Simulation summary

## FeCo2Pt3Ni2 (space group P4mm)
PBEsol results
cell parameter a: 2.662 Å
c lattice constant: 14.09 Å
crystal density: 14.58 g/cm³
average nearest-neighbour interatomic distance: 2.549 Å

## Fe3Pt4Ni5 (space group Amm2), +4.5% biaxial strain in the (010) plane
PBEsol results
cell parameter a: 3.832 Å
lattice constant b: 15.11 Å
c lattice constant: 5.433 Å
crystal density: 13.10 g/cm³
average nearest-neighbour interatomic distance: 2.498 Å
shortest Ni nearest-neighbour distance: 2.455 Å

## alpha-stannous oxide (space group P4/nmm), (001) plane strained biaxially by -1.2%
r2SCAN+D3(BJ) results
cell parameter a: 3.755 Å
c lattice constant: 4.805 Å
crystal density: 6.605 g/cm³
average nearest-neighbour interatomic distance: 2.210 Å
shortest Sn nearest-neighbour distance: 2.210 Å
longest Sn bond length in the first coordination shell: 2.210 Å
observed: unstrained SnO (P4/nmm): a = 3.8, c = 4.84 Å; unstrained SnO (tetragonal, P4/nmm): density = 6.446 g/cm³ (273 K)

## Zn5SSe4 (space group R3m), +1% biaxial strain in the (0001) plane
PBEsol results
cell parameter a: 3.981 Å
c lattice constant: 47.98 Å
crystal density: 5.104 g/cm³
average nearest-neighbour interatomic distance: 2.410 Å
shortest S nearest-neighbour distance: 2.322 Å
longest S bond length in the first coordination shell: 2.392 Å

## HfSnC2O8 (space group I-4m2), at 1.5 GPa
PBEsol results
cell parameter a: 6.413 Å
c lattice constant: 5.389 Å
crystal density: 6.731 g/cm³
average nearest-neighbour interatomic distance: 1.519 Å
average distance from the Sn site to its 8 nearest neighbors: 2.143 Å

## CaLa2SnO6 (space group R-3)
PBE results
cell parameter a: 6.011 Å
c lattice constant: 14.38 Å
crystal density: 5.895 g/cm³
average nearest-neighbour interatomic distance: 2.175 Å

## Ba2ZrVS6 (space group P-3m1), (11-20) plane strained biaxially by +1.5%
PBE results
cell parameter a: 6.929 Å
c lattice constant: 6.001 Å
crystal density: 4.102 g/cm³
average nearest-neighbour interatomic distance: 2.613 Å
shortest S nearest-neighbour distance: 2.410 Å
longest S bond length in the first coordination shell: 2.556 Å

## Li2ZnV2O7 (space group P-421m)
PBE+U results
cell parameter a: 8.397 Å
c lattice constant: 5.369 Å

## HfTiV2Si4 (space group Pmmm)
PBEsol results
cell parameter a: 3.523 Å
lattice constant b: 4.288 Å
c lattice constant: 7.449 Å
crystal density: 6.502 g/cm³
average nearest-neighbour interatomic distance: 2.518 Å

## Mn3PtTe4 (space group C2/m), spins ferromagnetic
PBEsol results
cell parameter a: 13.21 Å
lattice constant b: 4.105 Å
c lattice constant: 7.332 Å
crystal density: 8.707 g/cm³
average nearest-neighbour interatomic distance: 2.735 Å
β (conventional cell): 123.4 °

## Te2MoO9 (space group P4/mmm)
PBE results
cell parameter a: 3.829 Å
c lattice constant: 11.48 Å
crystal density: 4.885 g/cm³
average nearest-neighbour interatomic distance: 1.909 Å
shortest Te nearest-neighbour distance: 1.915 Å
longest Te bond length in the first coordination shell: 1.932 Å

## GeSi3C4 (space group R3m), at 20 GPa
PBEsol results
cell parameter a: 2.836 Å
c lattice constant: 34.06 Å
crystal density: 4.303 g/cm³
average nearest-neighbour interatomic distance: 1.780 Å
shortest C nearest-neighbour distance: 1.699 Å
longest C bond length in the first coordination shell: 1.943 Å